Computed values

We ran PBE+D3(BJ) on HfTi4Se10 (P-3m1) (at 3 GPa) and found that its V/N is 20.0 Å^3/atom. When tetragonal CdNa$_2$F$_2$Cl$_2$ (P4/mmm, tetragonal) is calculated with PBE0, the calculated E$_g$^dir is 6.014 eV. When Zr2VRu3Si3 (Amm2) is calculated with GGA-PBEsol, the formation energy is -0.81 eV/atom. When trigonal InGa$_3$Te$_4$ (indium gallium telluride) (P3m1, trigonal) (-1.6% biaxial strain parallel to (0001)) is calculated with LDA (remark: doubtful: the gap is so narrow that the bands may be inverted), the effective mass of electrons is 0.31 m₀. We ran optB86b-vdW on NaTl-type GaLi and found that its density of electronic states g(E) within roughly 0.2 eV on either side of the Fermi level is 0.175 states/eV per atom and its average Fermi velocity is 5.358 10⁵ m/s. We ran GGA-PBE on otavite (CdCO$_3$) (+1.5% biaxial strain parallel to (10-10)) and found that its calculated E$_g$^dir is 3.487 eV. When Tm2Co12As7 (P-6) is calculated with GGA-PBE, the V/N is 13.3 Å^3/atom. We ran GGA-PBEsol on CuPt-ordered GaInAs$_2$ and found that its bulk elastic modulus is 60 GPa. When tetragonal ZnAg$_2$SiSe$_4$ (I-4, tetragonal) (+2% axial strain along [100] at fixed cross-section) is calculated with PBE0@PBE, the calculated band gap E$_g$ is 2.37 eV. When tetragonal HgPdRbCsI$_6$ (P4/nmm, tetragonal) is calculated with r²SCAN+D3(BJ)-ATM (remark: doubtful: it includes the strain energy of another functional's geometry), the formation energy is -1.10 eV/atom. We ran SevenNet-0 (machine-learned potential) on Ba2ScNbO6 (P4/mmm) (-0.5% uniaxial strain along [110]) and found that its V/N is 14.5 Å^3/atom. We ran PET-OMAD-S (machine-learned potential) on FeB-type ZrSi and found that its lowest zone-centre optic mode frequency (negative when imaginary) is 144.9 cm^-1. When tetragonal γ-AlLiO$_2$ (+0.8% biaxial strain parallel to (001)) is calculated with rigid-ion Morse (force field), the V/N is 10.1 Å^3/atom. In experiments on unstrained AlLiO2 (P41212), the volume is 10.43 Å³/atom (345 K, diffraction). We ran r²SCAN+D3(BJ) on orthorhombic CdSSe$_4$ (Pmn2$_1$, orthorhombic) (-0.8% axial strain in the [100] direction) and found that its V/N is 31.7 Å^3/atom. We ran GGA-PBEsol on beta-quartz SiO$_2$ (+0.75% biaxial strain parallel to (10-10)) and found that its lattice parameter c is 5.604 angstrom, its mass density is 2.388 g cm⁻³, its mean nearest-neighbour (NN) spacing is 1.619 angstrom, its shortest center-to-vertex distance in the O coordination polyhedron is 1.618 angstrom, its distance from oxygen to the furthest atom in its first coordination sphere is 1.621 angstrom and its out-of-plane strain ε$_⊥$ for the (10-10) orientation is -0.791 %. In the lab, unstrained SiO2 (high quartz, P6222) shows a = 4.999, c = 5.457 Å (high-temperature form) and a density of 2.52 g/cm³ (theoretical density, high-temperature phase). We ran GGA-PBE on tetragonal InBN$_2$ (P-4m2, tetragonal) and found that its lowest zone-centre optic mode frequency (negative when imaginary) is 242.3 cm^-1. We ran SCAN on cubic CuPtNiGa intermetallic (F-43m, cubic) and found that its calculated band gap E$_g$ is 0.00 eV. We ran PBE+U on orthorhombic GdAgCl$_4$ (gadolinium silver chloride) (Pbcn, orthorhombic) and found that its formation energy is -2.07 eV/atom. When zinc-blende SiGe is calculated with revPBE, the formation energy is 0.04 eV/atom. When orthorhombic Hf$_3$NbO$_8$ (hafnium niobium oxide) (Cmmm, orthorhombic) is calculated with GGA-PBEsol, the mass density is 10.02 g cm⁻³, the mean nearest-neighbour (NN) spacing is 2.159 angstrom, the a is 7.087 angstrom, the lattice parameter b is 9.994 angstrom, the lattice parameter c is 3.539 angstrom and the average nearest-neighbor distance at the 8-coordinate Nb site is 2.155 angstrom. When tetragonal HfO$_2$ is calculated with GW (G0W0 from PBEsol), the calculated band gap E$_g$ is 6.22 eV. As measured, HfO2 (phase not stated) has a band gap of 5.6 eV (approximate, gate dielectric). We ran PBE+D3(BJ) on hexagonal SnSSe (P6$_3$mc, hexagonal) (+0.75% biaxial strain parallel to (0001)) and found that its lowest zone-centre optic mode frequency (negative when imaginary) is 24.31 cm^-1. When orthorhombic PtPdSi$_2$ (platinum palladium silicide) (Pmn2$_1$, orthorhombic) (-2% biaxial strain parallel to (001)) is calculated with LDA, the a is 3.456 angstrom, the lattice parameter b is 5.431 angstrom, the lattice parameter c is 6.082 angstrom, the mass density is 10.41 g cm⁻³, the mean nearest-neighbour (NN) spacing is 2.403 angstrom and the shortest center-to-vertex distance in the Pd coordination polyhedron is 2.398 angstrom. When orthorhombic Sn$_6$S$_5$Se (Amm2, orthorhombic) (under biaxial strain of -3% in the (001) plane, other dimensions fixed) is calculated with LDA, the strain energy is 21.03 meV atom⁻¹ and the mean in-plane stress (negative in compression) is -5.031 GPa. When MnP-type NiSi (Pnma) is calculated with GGA-PBE, the mass density is 5.896 g cm⁻³, the mean nearest-neighbour (NN) spacing is 2.288 angstrom, the a is 5.197 angstrom, the lattice parameter b is 3.341 angstrom, the lattice parameter c is 5.631 angstrom and the minimum distance from Ni to any other atom is 2.288 angstrom. In experiments on NiSi (Pnma), the density is 5.86 g/cm³ (B31 (MnP type)) and a = 5.186, b = 3.331, c = 5.625 Å (powder X-ray diffraction, on the paper's own axes). We ran GGA-PBE on hcp Pd (P6$_3$/mmc, hexagonal) (-1% biaxial strain parallel to (10-10)) (remark: doubtful) and found that its average Fermi velocity is 2.328 10⁵ m/s. We ran PBE+D3(BJ) on tetradymite-type Sb$_2$SeTe$_2$ (R-3m, rhombohedral) and found that its E − E(C2/m) is -50.59 meV atom⁻¹. When tetragonal Cs$_2$AuTlI$_6$ (cesium gold thallium iodide) (P4/mmm, tetragonal) is calculated with r²SCAN+D4, the density of electronic states g(E) within roughly 0.2 eV on either side of the Fermi level is 0.302 states/eV per atom. When LaB6 (Pm-3m) is calculated with RPBE+D3, the density of electronic states g(E) within roughly 0.2 eV on either side of the Fermi level is 0.132 states/eV per atom. When Ga2AlN3 (P3m1) is calculated with GLLB-SC, the harmonic mean of the directional hole effective masses is 0.651 m₀. When Sn (P63/mmc) is calculated with LDA, the N(E$_F$) is 0.033 states/eV per atom. We ran PBE0@PBE on CdZnS2 (Cm) (+1.8% shear strain between [100] and [010]) and found that its calculated E$_g$^dir is 3.281 eV.